C28H32CdO9 (C2): calculated and measured properties

Volume. Calculations give 9.167 Å³/atom with rVV10, 9.01 Å³/atom with r²SCAN+rVV10, 9.068 Å³/atom with r²SCAN+D3(BJ), 9.223 Å³/atom with HSE06+D3 and 9.838 Å³/atom with MACE-MPA-0+D3(BJ) (machine-learned potential). Measurements give 9.73 Å³/atom (295 K, diffraction).